First-principles data

We ran GGA-PBEsol on Zr6FeGa2 (space group P-62m) and found that its heat of formation is -0.4 eV/atom.
When the Sc4GeS2 (011) surface (space group Cmcm) is calculated with r²SCAN, the workfunction is 2.8 eV.
When TiB (space group Pnma) is calculated with r²SCAN, the Drude plasma frequency calculated with r2SCAN is 4.48 eV, the 300 K resistivity of 8-nm-wide square nanowires calculated with the r²SCAN functional is 14.8 μΩ-cm, the r2SCAN electron-phonon resistivity at 77 K in the Ziman approximation is 0.73 μΩ-cm, the r2SCAN Drude scattering time τ at room temperature is 15.5 fs, the r2SCAN relative temperature coefficient of the electron-phonon resistivity, d(ln ρ)/dT, at room temperature is 0.467 % per K and the resistivity anisotropy ρ_max/ρ_min is 2.56.
We ran r²SCAN on the Ir3B2 (100) surface (space group Fdd2) and found that its workfunction is 5.5 eV.
When the BaBi2Nb2O9 (310) surface (space group I4/mmm) is calculated with r²SCAN, the specific surface energy is 0.8 J m-2.
We ran the Boltzmann equation for a metal (on r2SCAN's electron-phonon coupling, with PBEsol's spin-orbit correction) on Ta3W2Mo4 (space group P-3m1) and found that its r2SCAN electron mean free path at room temperature, including any spin-orbit correction is 18.9 nm, its electron-phonon resistivity ρ_e-ph at room temperature is 5.73 μΩ-cm, its line resistivity at 8 nm linewidth and 300 K (square cross-section, r2SCAN with any spin-orbit coupling correction) is 15.4 μΩ-cm, its Drude relaxation time at room temperature (r2SCAN, with any spin-orbit correction) is 22.1 fs, its maximum-to-minimum directional resistivity ratio from r2SCAN with any spin-orbit coupling correction is 1.37 and its minimum over directions of the phonon-limited resistivity ρ at room temperature (r2SCAN, with SOC correction if any) is 5.21 μΩ-cm.
When FeCuSb (space group P4/nmm) is calculated with r²SCAN, the heat of formation is 0.0 eV/atom.
When SrNb2O6 (space group Pnma) is calculated with HSE06, of the electrons alone, at long wavelengths, the birefringence Δn is 0.248 and the refractive index is 2.120.
We ran r²SCAN on LiAu3Sn4 (space group P63mc) and found that its V/N is 23 Å^3/atom. Experimentally, LiAu3Sn4 (P63mc) has a volume of 22.36 Å³/atom (diffraction).
We ran r²SCAN on Li2SnS3 (space group C2/c) and found that its ρ is 3.47 g/cm3, its E_compound − E_competing phases is 8 meV/atom and its cohesive energy E_c is 3.59 eV/atom. In experiments on it, the density is 3.507 g/cm³ (monoclinic, X-ray density).
When LaAs2 (space group P21/c) is calculated with HSE06, the ε(0) is 21.
We ran r²SCAN on the Sr2CaWO6 (001) surface (space group Pmmn) and found that its ionization potential (IP) is 5.6 eV.
When LuAgSe2 (space group P2_12_12_1) is calculated with HSE06, the heat of formation is -1.4 eV/atom.
We ran r²SCAN on SbO2(OH) (space group P2_1/c) and found that its V/N is 11 Å^3/atom.
We ran r²SCAN on V2GeN (space group P6_3/mmc) and found that its theoretical bandgap energy is 0.0 eV. When it is measured, the band gap is 0 eV (metallic, no gap).
We ran r²SCAN on DyAl2Si2 (space group P-3m1) and found that its heat of formation is -0.4 eV/atom.
When TaW3 (space group Immm) is calculated with r²SCAN, the magnetic moment per atom is 0.0 μB/atom.
We ran HSE06 on ordered Ga0.125Al0.875N (space group Cm) and found that its theoretical energy gap including spin-orbit interaction is 5.23 eV.
We ran r²SCAN on δ-Gd2Si2O7 (space group Pnma) (remark: without scattering by spins) and found that its phononic thermal conductivity κ_ph parallel to the crystallographic a axis at room temperature from the BTE at the r2SCAN level is 4.11 W/m-K, its b-axis κ_l at room temperature obtained by solving the BTE with the r²SCAN functional is 5.52 W/m-K, its c-axis lattice thermal conductivity at room temperature from the Boltzmann transport equation with r2SCAN is 4.65 W/m-K, its isotopically pure average lattice thermal conductivity at room temperature (r2SCAN, BTE) is 4.81 W/m-K and its LTC in the direction of easiest heat flow at room temperature from the phonon Boltzmann equation at the r2SCAN level is 5.52 W/m-K.
We ran r²SCAN on Ge5Te6 (space group R-3) and found that its magnetic moment per atom is 0.0 μB/atom.
When ordered In0.5Al0.5Sb (space group P-4m2) is calculated with r2SCAN+rVV10, the phononic thermal conductivity κ_ph parallel to the crystallographic a axis at room temperature from the BTE at the r2SCAN level is 17.39 W/m-K, the b-axis κ_l at room temperature obtained by solving the BTE with the r²SCAN functional is 17.39 W/m-K, the c-axis lattice thermal conductivity at room temperature from the Boltzmann transport equation with r2SCAN is 13.75 W/m-K, the MFP below which phonons contribute 50% of κ_lat at room temperature (r²SCAN, BTE) is 233.4 nm, the isotopically pure average lattice thermal conductivity at room temperature (r2SCAN, BTE) is 16.30 W/m-K and the relative weight of four-phonon processes in the scattering of heat-conducting phonons at room temperature (r2SCAN Boltzmann transport) is 18.0 %.
When Na3AlP2 (space group Ibam) is calculated with r²SCAN, the shear modulus μ is 18 GPa and the Young's modulus of elasticity is 45 GPa.
We ran HSEsol on Na2HgSnS4 (space group I-4) and found that its theoretical bandgap energy is 2.6 eV.
When K2Zn3O4 (space group C2/c) is calculated with r²SCAN, the ρ is 4.31 g/cm3, the E_compound − E_competing phases is -17 meV/atom and the cohesive energy E_c is 3.53 eV/atom.